DFT results

orthorhombic EuH4Pt5 (Cmmm) / r2SCAN / ΔH_f: -0.31 eV/atom
Ca3Cl3P perovskite / PBE / ΔH_f: -2.06 eV/atom
cubic Co6IrNi (Fm-3m) / r2SCAN / ΔH_f: 0.01 eV/atom
CrB-type YSi (Cmcm) / r2SCAN / ΔH_f: -0.90 eV/atom; vs experimental value: formation enthalpy -135 kJ/mol (298 K)
LaCu (Pm-3m) / r2SCAN / ΔH_f: -0.11 eV/atom
hexagonal B2Ni13Tb3 (P6/mmm) / PBE / ΔH_f: -0.43 eV/atom
trigonal AsPd3Se5 (P31m) / r2SCAN / ΔH_f: -0.29 eV/atom
NaLiLu2Te4 (R-3m) / r2SCAN+rVV10 / ΔH_f: -1.47 eV/atom
rhombohedral CrF3 (R-3c) / HSE06 / ΔH_f: -3.05 eV/atom; vs experimental value: formation enthalpy -265.2 kcal/mol (298 K)
tetragonal BF4Na (I41/a) / r2SCAN / ΔH_f: -3.16 eV/atom; vs experimental value: BF4Na (Cmcm): formation enthalpy -1845 kJ/mol, or -3.187 eV/atom (298 K, Kubaschewski's thermochemical tables)
orthorhombic CuMn3Pt2Sb3 (Imm2) / r2SCAN / ΔH_f: -0.46 eV/atom
rhombohedral Br6Ge2Sr (R3) / optB88-vdW / ΔH_f: -1.10 eV/atom
SnTe2 (P-3m1) / r2SCAN+rVV10 / ΔH_f: -0.14 eV/atom
monoclinic FeMoO7V (P21/c) / r2SCAN+U / ΔH_f: -1.97 eV/atom
monoclinic BrCl5Pt3 (C2/m) / r2SCAN+rVV10 / ΔH_f: -0.53 eV/atom
orthorhombic Cu2K2Se4Ti (P222) / r2SCAN / ΔH_f: -1.09 eV/atom
hexagonal CuS (P6522) / PBE / ΔH_f: -0.07 eV/atom; vs experimental value: CuS (covellite, P63/mmc): formation enthalpy -50.6 kJ/mol (298 K)
tetragonal F12K4Mn3 (I4/mmm) / r2SCAN+U / ΔH_f: -2.98 eV/atom
triclinic K2Mn(SO4)2·2H2O (P-1) / r2SCAN+U / ΔH_f: -1.73 eV/atom; vs experimental value: K2Mn(SO4)2(H2O)2 (phase not stated): formation enthalpy -743.7 kcal/mol (298 K)
CaFe3O6 (C2/m) / r2SCAN / ΔH_f: -1.87 eV/atom
sulphotsumoite (Bi3STe2) / vdW-DF-cx / ΔH_f: -0.24 eV/atom
SrCaSn (F-43m) / r2SCAN / ΔH_f: -0.73 eV/atom
rhombohedral AuBa2P (R-3m) / r2SCAN / ΔH_f: -1.05 eV/atom
tetragonal As3Ni2Y (I4/mmm) / r2SCAN / ΔH_f: -0.67 eV/atom